Simulation summary

1. MgZnS2 (space group No. 122): r²SCAN theoretical band gap 3.39 eV
2. K2FeAs2 (space group Ibam): r²SCAN formation energy -0.43 eV per atom
3. CsAuCl3 (space group P-1): HSE06 theoretical band gap 1.00 eV
4. CrMoOF4 (space group No. 2): r2SCAN+U density 4.73 g/cm³, energy above competing phases 57 meV/atom
5. Sc4Ni3Be3Si2 (space group Amm2): PBE density 4.47 g/cm³, energy above competing phases 43 meV/atom, cohesive energy 4.81 eV/atom, states at Fermi level 0.58 per eV per atom
6. BaCu2SiSe4 (space group No. 40): PBE volume 25.2 Å³ per atom
7. Cr2VO5 (space group No. 2): PBE+U largest atomic moment 2.49 μB, magnetisation 0.99 T, lead of parallel spins over the best other order 15 meV per magnetic atom
8. PtSiSb (space group No. 198): r²SCAN volume 19.7 Å³ per atom; vs experimental value: PtSiSb (Pbca): volume = 18.99 Å³/atom (diffraction)
9. NaSrP (space group No. 186): PBE formation energy -0.74 eV per atom
10. InTe2O5F (space group No. 20): HSE06 theoretical band gap 4.63 eV
11. CsLa2CuSe6 (space group No. 12): HSE06 theoretical least direct gap 1.64 eV
12. Gd2CI (space group No. 166): r²SCAN density 7.92 g/cm³, energy above competing phases 15 meV/atom, cohesive energy 5.12 eV/atom, states at Fermi level 0.24 per eV per atom
13. barium chromate(V) (Ba3Cr2O8) (space group No. 166): r²SCAN energy to give off O2 5.06 eV per molecule, mass that the first step gives off as O2 3.1 %
14. FrTi2F6 (space group No. 15): r2SCAN+U density 4.67 g/cm³, energy above competing phases 15 meV/atom
15. Fe3NiAs4 (space group P21/m): r²SCAN volume 14.1 Å³ per atom
16. claudetite (arsenious oxide): HSE06+D3 theoretical band gap 5.04 eV; vs experimental value: band gap = 4.0 eV (monoclinic)
17. Lu2O2(SeO3) (space group P21/c): HSE06 magnetic moment 0.00 μB per atom
18. Ba3Pt3F16 (space group No. 2): evGW0 theoretical band gap 5.69 eV
19. CrMn6C3 (space group No. 186): PBE theoretical band gap 0.00 eV
20. BeSb2 (space group No. 20): r²SCAN density 4.93 g/cm³, energy above competing phases 51 meV/atom, cohesive energy 2.92 eV/atom
21. FePtGe (space group F-43m): r²SCAN volume 17.0 Å³ per atom
22. Rb2AgLuCl6 (space group No. 225): HSE06 theoretical band gap 5.06 eV
23. Cu2Sb-type MnAlGe (space group P4/nmm): PBEsol magnetic moment 0.58 μB per atom; vs experimental value: saturation moment per atom = 0.567 μB (Cu2Sb type, spontaneous moment)
24. CaNi2GaO6 (space group No. 5): r2SCAN+rVV10 (remark: the magnetic order is undecided) magnetic moment 0.10 μB per atom